Calculated properties

DFT-PBEsol gives orthorhombic Sn₂CSe₆ (space group C222, orthorhombic) a mass per unit volume of 4.047 g/cm³, a mean nearest-neighbour distance of 2.247 Å, a cell parameter a of 6.374 Å, a lattice parameter b of 12.90 Å, a c-axis lattice parameter of 7.219 Å and a Se-site bond distance averaged over the first neighbor shell of 2.279 Å.
DFT-PBEsol gives BaSrFeBiO6 (space group F-43m) (remark: not the ground state; doubtful) an electronic DOS in a window of about ±0.2 eV centered on the Fermi energy of 0.117 states/eV per atom and a spin polarization P close to the Fermi level of -79.96 %.
revPBE gives MgCu₂ Laves phase ((111) biaxial strain, ε = -2.25%) an electronic DOS in a window of about ±0.2 eV centered on the Fermi energy of 0.404 states/eV per atom.
optB86b-vdW gives rhombohedral GeS (space group R3m, rhombohedral) a cell volume per atom of 20.3 A^3/atom. Experimentally, GeS (Pnma) has a volume of 20.54 Å³/atom (diffraction).
PET-OMAD-S (machine-learned potential) gives antiferrodistortive SrTiO₃ a cell volume per atom of 11.7 A^3/atom. When it is measured, the volume is 11.84 Å³/atom (diffraction).
PET-OMat-S (machine-learned potential) predicts that VO₂(B) (space group C2/m, monoclinic) has a cell volume per atom of 12.0 A^3/atom. When it is measured, the volume is 11.42 Å³/atom (diffraction).
r2SCAN+D3(BJ) predicts that monoclinic Sn₆SiC₅ (space group Cm, monoclinic) (pressure: 6 GPa) has an electronic DOS in a window of about ±0.4 eV centered on the Fermi energy of 0.238 states/eV per atom.
DFT-HSE06 predicts that monoclinic GaScO₃ (space group Cm, monoclinic) has a computed band gap of 4.49 eV.
DFT-PBEsol gives an ultrathin sheet of Hf₂Zr₂Se₄Te₃S (uniaxial strain of +1% parallel to the shortest primitive vector) an in-plane strain perpendicular to the loading direction of -0.245 %.
DFT (LDA) predicts that tetragonal Zr₂AgIn (space group P4mm, tetragonal) (remark: doubtful) has a c-axis lattice parameter of 6.545 Å.
rSCAN gives Sr2AlNbO6 (space group P4/mmm) (-1% biaxial strain in the (100) plane) (remark: doubtful) an electron effective mass of 0.42 m_0.
rigid-ion Morse (force field) predicts that rock-salt NiO ((001) biaxial strain, ε = +2%) (remark: not the ground state) has a cell volume per atom of 9.4 A^3/atom. In experiments on unstrained NiO (Fm-3m), the volume is 9.08 Å³/atom (diffraction).